Calculated properties

[r²SCAN] ordered Li0.5Na0.5NbSe3 in Pmm2, orthorhombic: near-Fermi-level density of states (DOS, window half-width ≈ 0.2 eV) = 0.131 states/eV per atom
[BEEF-vdW] ordered Rb0.5Na0.5MgP in P4mm, tetragonal: conduction-band effective mass = 0.19 m_e
[HSE] barium disilicide in P6/mmm, hexagonal, -2% (11-20) biaxial strain: near-Fermi-level density of states (DOS, window half-width ≈ 0.2 eV) = 0.496 states/eV per atom, mean Fermi velocity ⟨v_F⟩ = 6.652 10⁵ m/s, strain-induced change in total energy = 3.138 meV atom⁻¹, average of the two in-plane principal stresses (tension taken as positive) = -1.777 GPa
[PET-MAD-S 1.6 (machine-learned potential)] TiSi3C4 in R3m, at 4 GPa: average κ_L at 300 K = 188.7 W/mK, basal-plane (⊥ c) lattice thermal conductivity at T = 300 K = 240.2 W/mK, average κ_L at 300 K (isotopically pure) = 218.4 W/mK
[SevenNet-l3i5 (machine-learned potential)] hafnon (hafnium orthosilicate), -1% (110) biaxial strain: strain-induced change in total energy = 2.177 meV atom⁻¹, average of the two in-plane principal stresses (tension taken as positive) = -3.186 GPa
[GGA-PBEsol] ordered Mg0.2Zn0.8S0.6Te0.4 in Imm2, orthorhombic: v_t (polycrystal) = 2.311 km/s, θ_D^el = 270.2 K
[r²SCAN] K2RbErI6 in R3: total magnetic moment per atom = 0.30 Bohr magnetons per atom
[r²SCAN] LiAg4Cl5 in I4/m, tetragonal (remark: without LO-TO splitting): highest-frequency Γ mode without LO–TO splitting = 206 cm^-1
[r²SCAN] GaAl2As3 in I-4m2, tetragonal, ε_[001] = +1%, uniaxial: average transverse strain = -0.309 %
[HSE] Ba4BiTe2Br in I4/mmm, tetragonal: V/N = 43.6 Å^3/atom
[HSE] Cd6Se3Te2S in P31m: calculated VBM–CBM gap = 1.48 eV
[LDA+U] La2Mn2O3Te2 in I4/mmm, tetragonal: largest on-site spin moment = 4.448 Bohr magnetons
[HISS] TaNb2N3 in P6_3/mmc, hexagonal: calculated VBM–CBM gap = 0.00 eV
[r²SCAN] PbZn4Te5 in Imm2, orthorhombic: ρ = 5.811 g/cm3, mean NN distance = 2.694 Å, cell parameter a = 4.373 Å, b lattice parameter = 23.17 Å, unit-cell parameter c = 6.242 Å, mean Pb-site bond distance (CN = 4) = 3.124 Å
[r²SCAN] Pt2GaSi in P4/mmm: formation energy from the elements = -0.35 eV atom⁻¹
[MACE-MPA-0+D3(BJ) (machine-learned potential)] CsRb3AuICl2 in Pm, monoclinic: G_VRH = 6.12 GPa, VRH-averaged elastic modulus E = 16.09 GPa, Poisson's ratio (Voigt–Reuss–Hill average) = 0.314, speed of sound (longitudinal, polycrystalline) = 2.389 km/s, v_t (polycrystal) = 1.243 km/s, θ_D^el = 120.0 K
[HSE] Nb4WCN4 in P-6m2, hexagonal: wavenumber of the lowest-lying optical phonon at the Brillouin zone centre (negative if imaginary) = 98.22 cm^-1
[PBEsol+D3] MgZn5Se4Te2 in P3m1, trigonal: V/N = 24.8 Å^3/atom
[GGA-PBEsol] NaNCO in R3m, rhombohedral, at 10 GPa: conduction-band effective mass = 0.60 m_e
[MACE-MPA-0 (machine-learned potential)] Ru2PtNi in Cmmm, orthorhombic, +0.8% (100) biaxial strain: V/N = 13.8 Å^3/atom
[GGA-PBEsol] AlGa2P2Sb in Cm, monoclinic, -1% (100) biaxial strain (remark: doubtful): average high-frequency dielectric constant = 11.70, static refractive index n(0) averaged over directions = 3.420
[GGA-PBEsol] PtCoGeSi in Pmn2_1, orthorhombic: θ_D^el = 398.1 K
[GGA-PBEsol] sodium bismuth sulfide in R-3m, rhombohedral: formation energy from the elements = -0.55 eV atom⁻¹
[rVV10] VNO2F6 in Cmmm, orthorhombic, at 4 GPa (remark: doubtful: it relaxed to a cell whose proportions differ from the given one's by over 8%): V/N = 11.1 Å^3/atom
[optPBE-vdW] o-hafnium dioxide in Pca2_1, orthorhombic, ε_[100] = -0.5%, uniaxial: V/N = 11.3 Å^3/atom [expt.: unstrained HfO2 (P21/c): volume 11.53 Å³/atom (diffraction)]
[WC] SrAgGe3 in Fmm2, orthorhombic: near-Fermi-level density of states (DOS, window half-width ≈ 0.4 eV) = 0.285 states/eV per atom
[GGA-PBEsol] Li2TlGaSe4 in I-4, tetragonal: C13 = 29.96 GPa, C33 = 49.00 GPa, C44 = 20.83 GPa, Poisson's ratio (Voigt–Reuss–Hill average) = 0.320, speed of sound (longitudinal, polycrystalline) = 3.227 km/s, v_t (polycrystal) = 1.662 km/s
[GGA-PBEsol] ordered Mo0.5W0.5TiSi2 in Pmm2, orthorhombic (remark: without LO-TO splitting): highest-frequency Γ mode without LO–TO splitting = 426 cm^-1
[HISS] BeZnB in F-43m, cubic: V/N = 10.1 Å^3/atom
[PBEsol0] ordered Zn0.25Cd0.75Te0.75Se0.25 in R3m, rhombohedral: calculated VBM–CBM gap = 2.00 eV
[RPA@r²SCAN] V3PdN in Pm-3m, cubic: formation energy from the elements = -0.67 eV atom⁻¹
[HSE] In2GaPAs2 in I-4m2, tetragonal: conduction-band effective mass = 0.05 m_e